According to DFT-HSE06, AgCu2Sn4 (space group R-3m) (remark: without LO-TO splitting) has a highest zone-center phonon frequency of 168 cm⁻¹.

According to PET-OMAD-S (machine-learned potential), Ta4 Ti1 (space group #166) (remark: without LO-TO splitting) has a highest zone-center phonon frequency of 192 cm⁻¹.

According to DFT (LDA), Cs1 F6 Li1 Zn1 (space group #149) (on the lattice of CsLiHgF6) (remark: without LO-TO splitting) has a highest zone-center phonon frequency of 449 cm⁻¹.

According to DFT-PBEsol, Pd1 V5 (space group #65) (at 3 GPa) (remark: without LO-TO splitting) has a highest zone-center phonon frequency of 298 cm⁻¹.

At the DFT-PBEsol level, Cu3 Mo1 Ti4 (space group #123) (remark: without LO-TO splitting) shows a highest zone-center phonon frequency of 285 cm⁻¹.

At the DFT-PBEsol level, P1 Pd1 Y1 (space group #216) (remark: without LO-TO splitting) shows a highest zone-center phonon frequency of 225 cm⁻¹.

At the DFT-r2SCAN level, Al1 Ir1 Li1 Ta1 (space group #216) (+3% biaxial strain in the (001) plane) (remark: without LO-TO splitting) shows a highest zone-center phonon frequency of 450 cm⁻¹.

According to PET-MAD-S 1.6 (machine-learned potential), Ge2 Mg1 Sr1 Zn2 (space group #164) (-2.4% biaxial strain in the (0001) plane, other dimensions held) (remark: without LO-TO splitting) has a highest zone-center phonon frequency of 249 cm⁻¹.

At the DFT-HSE06 level, SrCuGe (space group P63/mmc) (-0.8% biaxial strain in the (11-20) plane) (remark: without LO-TO splitting) shows a highest zone-center phonon frequency of 216 cm⁻¹.

According to DFT-PBEsol, F6 Fe1 Ta1 (space group #225) (+1% uniaxial strain along [001]) (remark: without LO-TO splitting) has a highest zone-center phonon frequency of 577 cm⁻¹.

According to PET-MAD-S 1.6 (machine-learned potential), F6 Pd1 Sr1 (space group #225) (+3% biaxial strain in the (001) plane) (remark: without LO-TO splitting) has a highest zone-center phonon frequency of 599 cm⁻¹.

At the HSE06+D3(BJ) level, Br1 Cl2 Nb1 O1 (space group #12) (at 4 GPa) (remark: without LO-TO splitting) shows a highest zone-center phonon frequency of 435 cm⁻¹.

At the DFT-PBEsol level, Al1 Bi2 N5 Sc2 (space group #160) (remark: without LO-TO splitting) shows a highest zone-center phonon frequency of 599 cm⁻¹.

According to SevenNet-0 (machine-learned potential), hcp Au (space group #194) (+0.5% uniaxial strain along [11-20]) (remark: without LO-TO splitting) has a highest zone-center phonon frequency of 110 cm⁻¹.

At the PET-MAD-S 1.6 (machine-learned potential) level, Ag2 Ca2 F2 Se1 Te1 (space group #99) (on the lattice of Sr2Ag2SeTeF2) (remark: without LO-TO splitting) shows a highest zone-center phonon frequency of 256 cm⁻¹.

At the DFT-PBEsol level, Cd1 Ni4 Sc1 (space group #216) (+2% uniaxial strain along [001], other dimensions held) (remark: without LO-TO splitting) shows a highest zone-center phonon frequency of 339 cm⁻¹.

According to DFT-PBEsol, In4Ga3Sb3As4 (space group R3m) (remark: without LO-TO splitting) has a highest zone-center phonon frequency of 249 cm⁻¹.

According to DFT-PBEsol, Ge7 Si4 Sn1 (space group #1) (+1.6% biaxial strain in the (001) plane, other dimensions held) (remark: without LO-TO splitting) has a highest zone-center phonon frequency of 440 cm⁻¹.

When HfS2 (P-3m1) at ambient pressure is measured, the highest zone-centre phonon is 336 cm⁻¹ (single crystal, Raman scattering). According to rev-vdW-DF2, 1T-HfS₂ (space group #164) (at 2 GPa) (remark: without LO-TO splitting) has a highest zone-center phonon frequency of 340 cm⁻¹.

According to DFT-r2SCAN, Cu2 Se3 Zr1 (space group #12) (remark: without LO-TO splitting) has a highest zone-center phonon frequency of 272 cm⁻¹.

According to Stillinger-Weber (force field), Cd1 S2 Te3 Zn4 (space group #160) (+0.8% biaxial strain in the (10-10) plane) (remark: without LO-TO splitting) has a highest zone-center phonon frequency of 413 cm⁻¹.

According to DFT (LDA), Cu1 Ti1 (space group #51) (remark: doubtful: it relaxed to a cell whose proportions differ from the given one's by over 8%; without LO-TO splitting) has a highest zone-center phonon frequency of 285 cm⁻¹.

According to DFT-r2SCAN, Fr1 Hg1 Li1 S2 (space group #119) (remark: without LO-TO splitting) has a highest zone-center phonon frequency of 292 cm⁻¹.

At the DFT-PBEsol level, Cd1 F6 Th1 (space group #225) (on the lattice of CaThF6) (remark: without LO-TO splitting) shows a highest zone-center phonon frequency of 567 cm⁻¹.

According to r2SCAN+D3(BJ), As2 Be1 K3 Rb1 (space group #160) (on the lattice of K3RbBeP2) (remark: without LO-TO splitting) has a highest zone-center phonon frequency of 832 cm⁻¹.

In the lab, unstrained AgCNS (C2/c) shows a highest zone-centre phonon of 2150 cm⁻¹ (powder, Raman). According to DFT-r2SCAN, monoclinic AgCNS (+3% shear strain between [010] and [100]) (remark: doubtful: it relaxed to a cell whose proportions differ from the given one's by over 8%; without LO-TO splitting) has a highest zone-center phonon frequency of 2185 cm⁻¹.

According to PET-MAD-S 1.6 (machine-learned potential), B19 TiPd (space group Pmma) (-1.2% biaxial strain in the (100) plane) (remark: without LO-TO splitting) has a highest zone-center phonon frequency of 247 cm⁻¹.

At the vdW-DF-C09 level, Cs2NaHgF6 (space group Fm-3m) (at 4 GPa) (remark: without LO-TO splitting) shows a highest zone-center phonon frequency of 486 cm⁻¹.

At the GAM level, As1 Li2 O4 Tl1 (space group #121) (remark: without LO-TO splitting) shows a highest zone-center phonon frequency of 763 cm⁻¹.

At the DFT-r2SCAN level, Al1 B4 N5 (space group #44) (at 6 GPa) (remark: without LO-TO splitting) shows a highest zone-center phonon frequency of 1180 cm⁻¹.

According to DFT-r2SCAN, Ni2 O4 Sn1 (space group #227) (on the lattice of Ni2GeO4) (remark: without LO-TO splitting) has a highest zone-center phonon frequency of 791 cm⁻¹.

According to DFT-HSE06, Al2 Cs2 P2 S1 (space group #12) (-1% biaxial strain in the (001) plane) (remark: without LO-TO splitting) has a highest zone-center phonon frequency of 448 cm⁻¹.